compound & space group & expt. & functional & result \\
\hline
Eu(SO$_4$)F & Pnma & - & r2SCAN & site moments (Eu) 5.90 μB \\
Sc4MnRh5 & P4/mmm & - & r2SCAN & site moments (Mn) 4.07 μB \\
Ra2NiNpO6 & Fm-3m & - & r2SCAN+U & site moments (Ni) 1.67 μB; site moments (Np) 1.20 μB \\
K2MnBr6 & P21/c & - & r2SCAN+U+rVV10 & site moments (Mn) 3.57 μB \\
Rb$_3$GdI$_6$ & C2 & - & r2SCAN+rVV10 & site moments (Gd) 7.01 μB \\
LaFe$_6$Ga$_6$ & Immm & - & r2SCAN & site moments (La) -0.15 μB \\
Y$_4$RuBi & C2/c & - & r2SCAN & site moments (Ru) -0.08 μB \\
AlCr$_2$VS$_6$ & R3 & - & r2SCAN & site moments (Al) 0.04 μB; site moments (V) 1.72 μB \\
CrGeTe$_3$ & R-3 & ordered moment = 3 μB (layered van der Waals crystal, ferromagnetic, single crystal, for Cr, 10 K, magnetization) & r2SCAN+rVV10 & site moments (Cr) 3.20 μB; site moments (Ge) 0.03 μB; site moments (Te) -0.09 μB \\
CoNiPd$_2$ & P-1 & - & r2SCAN & site moments (Co) 2.22 μB; site moments (Ni) 0.92 μB \\
Ba4BiP2 & I-42d & - & r2SCAN+rVV10 & site moments (Bi) 0.14 μB; site moments (P) 0.10 μB \\
Fe$_2$NiCu & Pmmm & - & r2SCAN & site moments (Fe) 2.92 μB; site moments (Ni) 0.80 μB; site moments (Cu) 0.10 μB \\